First-principles data

TiZrHf2O8 in Pm (-2.4% strain applied along the [001] axis) was studied in DFT-PBEsol, where its V/N equals 11.0 Å3/atom.
CuSr2O2I2 in I4/mmm (-1.6% strain applied along the [110] axis) was studied in PBE+D3(BJ), where its V/N equals 22.6 Å3/atom.
Al2YSi2 in P-3m1 (under 2 GPa) was studied in DFT-PBEsol, where its V/N equals 19.2 Å3/atom. Experiment gives Al2YSi2 (P-3m1) at ambient pressure a volume of 20.06 Å³/atom (diffraction).
SbIn2Bi3 in P-6m2 (-1.5% biaxial strain in the (10-10) plane) was studied in CHGNet 0.3.0 (machine-learned potential), where its V/N equals 33.8 Å3/atom.
Li2TiWF12 in R-3m (+3% biaxial strain in the (0001) plane) was studied in PET-MAD-S 1.6+D3(BJ) (machine-learned potential), where its V/N equals 15.9 Å3/atom.
Within PET-OMAD-S (machine-learned potential), SnSr2S4 in Ama2 (-1% strain applied along the [100] axis) is found to have a V/N of 26.1 Å3/atom. As measured, unstrained SnSr2S4 (Ama2) has a volume of 26.61 Å³/atom (diffraction).
rutile-type PdF2 in P42/mnm was studied in DFT-PBEsol, where its V/N equals 13.5 Å3/atom. As measured, it has a volume of 13.87 Å³/atom (diffraction).
Li2Na2AsBr in R3m was studied in DFT-PBEsol, where its V/N equals 25.2 Å3/atom.
MoReO6 in P4212 (under biaxial strain of -1% in the (100) plane) was studied in DFT-PBEsol, where its V/N equals 13.3 Å3/atom.
Within DFT-PBEsol, PbMgO2 in P4/nmm (-0.8% strain applied along the [001] axis) is found to have a V/N of 17.9 Å3/atom.
cupric selenide in P4/nmm (-0.8% strain applied along the [110] axis) was studied in r2SCAN+rVV10, where its V/N equals 18.8 Å3/atom. In the lab, unstrained CuSe (P63/mmc) shows a volume of 19.31 Å³/atom (diffraction).
Within rev-vdW-DF2, MoTiTe4 in C2/m (+1% strain applied along the [010] axis) is found to have a V/N of 26.1 Å3/atom.
Within PET-OMAD-S (machine-learned potential), NbAlC2 in P63mc is found to have a V/N of 13.0 Å3/atom.
Within CHGNet 0.3.0 (machine-learned potential), ZnMnOTe in P3m1 (under biaxial strain of +1% in the (0001) plane) is found to have a V/N of 20.8 Å3/atom.
Within DFT-PBEsol, trigonal barium silicide is found to have a V/N of 24.6 Å3/atom. Measurements on it find a volume of 25.20 Å³/atom (diffraction).
MgTa2O6 in P42/mnm (at 16 GPa) was studied in DFT-PBEsol, where its V/N equals 10.6 Å3/atom. As measured, MgTa2O6 (P42/mnm) at ambient pressure has a volume of 11.38 Å³/atom (diffraction).
Within DFT-PBEsol, CsCl-type ruthenium monosilicide is found to have a V/N of 12.4 Å3/atom.
AlGaIn4N6 in Cm was studied in GFN1-xTB (tight binding), where its V/N equals 15.5 Å3/atom.
Within DFT-PBEsol, In5Cl9 in R-3c (under biaxial strain of +2.4% in the (0001) plane) is found to have a V/N of 27.9 Å3/atom. When unstrained In5Cl9 (R-3c) is measured, the volume is 28.01 Å³/atom (diffraction).
hexagonal mercury monoxide was studied in PBE+D4, where its V/N equals 16.9 Å3/atom. Experiment gives HgO (Imm2) a volume of 16.13 Å³/atom (diffraction).
GaSrGeH in P3m1 was studied in DFT-PBEsol, where its V/N equals 18.8 Å3/atom.
TiZrN2 in R-3m (under biaxial strain of +0.8% in the (0001) plane) was studied in DFT-PBE, where its V/N equals 11.0 Å3/atom.
Sn2S3Se in Cm (under biaxial strain of -1.5% in the (100) plane) was studied in MACE-MPA-0+D3(BJ) (machine-learned potential), where its V/N equals 22.5 Å3/atom.
Within DFT-PBE, VRuBa2O6 in P4/mmm is found to have a V/N of 12.9 Å3/atom.
Within DFT-PBEsol, Fe4YLa3O12 in Im-3m is found to have a V/N of 10.9 Å3/atom.
NiCuKF5 in Imma was studied in PBE+U, where its V/N equals 14.5 Å3/atom.
Within PET-OMAD-S (machine-learned potential), orthorhombic palladium monosilicide (under biaxial strain of -1.5% in the (001) plane) is found to have a V/N of 14.3 Å3/atom. Experimentally, unstrained PdSi (Pnma) has a volume of 14.51 Å³/atom (diffraction).
Within SCAN, B2 ScPt in Pm-3m is found to have a V/N of 17.4 Å3/atom. Experiment gives it a volume of 17.48 Å³/atom (diffraction).
Within DFT-PBE, Ta4GeAlC2 in P-6m2 is found to have a V/N of 14.4 Å3/atom.
TiPtSi in Pnma was studied in DFT-PBE, where its V/N equals 15.0 Å3/atom.
RuPdEuAs2 in P4/nmm was studied in MACE-MPA-0 (machine-learned potential), where its V/N equals 19.3 Å3/atom.
beta-elemental tin in I41/amd (under biaxial strain of -0.5% in the (110) plane) was studied in PET-OMat-S (machine-learned potential), where its V/N equals 28.3 Å3/atom. Measurements on unstrained Sn (I41/amd) find a volume of 27.05 Å³/atom (diffraction).